Calculated properties

compound, space group, functional, cell volume per atom [Å³ per atom], observed
PdNi5Co2, No. 6, EAM (force field), 12, -
RuFeSc10, No. 2, PET-OMat-S (machine-learned potential), 22, -
ZrSbSe, Immm, r²SCAN, 24, -
Cs2N3Br, No. 127, r²SCAN, 28, -
Ni4WMo3V8, No. 139, PET-OMat-S (machine-learned potential), 13, -
Zn6La4MgCa, No. 139, r2SCAN+D3(BJ), 24, -
beta-ThSi2, -, SevenNet-0 (machine-learned potential), 20, volume = 20.38 Å³/atom (diffraction)
EuCa2SnPb3, C2/c, MACE-MPA-0 (machine-learned potential), 33, -
EuH2, No. 62, MACE-MPA-0+D3(BJ) (machine-learned potential), 13, volume = 14.20 Å³/atom (diffraction)
Hg2BeCdTe4, No. 121, vdW-DF2, 36, -
Pb8HgZnSe8Te2, No. 38, PET-OMAD-S (machine-learned potential), 28, -
Fe3Ti3AsP2, No. 189, MACE-MPA-0 (machine-learned potential), 13, -
Sc3GaO, Pmmm, SevenNet-l3i5 (machine-learned potential), 17, -
IrCuS2, No. 12, HSE, 17, -
VTiO4, No. 11, HSE, 16, -
InPd2, No. 62, r²SCAN, 17, -
Y3AuZn2Al3, P-62m, GGA-PBEsol, 20, -
Fr2Se, Fm-3m, GAM, 58, -
Ga3P2Sb, Cm, r²SCAN, 23, -
Cr2AsPS8, No. 8, LDA, 19, -
Co3Mg2O8, No. 12, GGA-PBEsol, 10, -
RhWNb6, No. 139, GGA-PBEsol, 17, -
Cd3SSe2, No. 186, HSE, 28, -
SrMg2F6, P-31m, GGA-PBEsol, 14, -